First-principles data

formula  space group  case  method  remark  result  measured
NdGa  Cmcm  -1% biaxial strain in the (010) plane  DFT-PBE  -  V/N 27 A^3/atom  unstrained NdGa (Cmcm): volume 26.04 Å³/atom (diffraction)
In2PAs  P-4m2, No. 115  -  DFT-PBEsol  doubtful: the gap is so narrow that the bands may be crossed or inverted  calculated lowest direct bandgap 0.056 eV  -
AlBNP  P3m1, No. 156  under biaxial strain of -3% in the (0001) plane, other dimensions fixed  GW (G0W0 from PBEsol)  -  calculated bandgap 1.5 eV  -
tetragonal BaTiO3  P4mm  -  DFT-PBEsol  -  calculated bandgap 1.8 eV  band gap 3.3 eV (n-type)
vanadyl trifluoride (VOF3)  Pnc2, No. 30  ε_biax = +1.5% in the (100) plane  DFT-PBE  doubtful  me* 5.55 m0  -
CuInSn  I4mm, No. 107  -  PET-OMat-S (machine-learned potential)  -  formation energy 0.1 eV atom⁻¹  -
TiVO4  Cmmm  -  DFT-PBEsol  -  unit cell dimension a 6.440 Å; cell parameter along the b axis 6.501 Å; cell parameter along the c axis 2.875 Å; mass density 4.492 g/cm^3; average nearest-neighbour interatomic distance 1.919 Å; shortest V–X distance (X in the first shell) 1.909 Å  -
Li2PbGeS4  I-4, No. 82  ε_biax = -3% in the (001) plane  PBE+D3  -  V/N 23 A^3/atom  -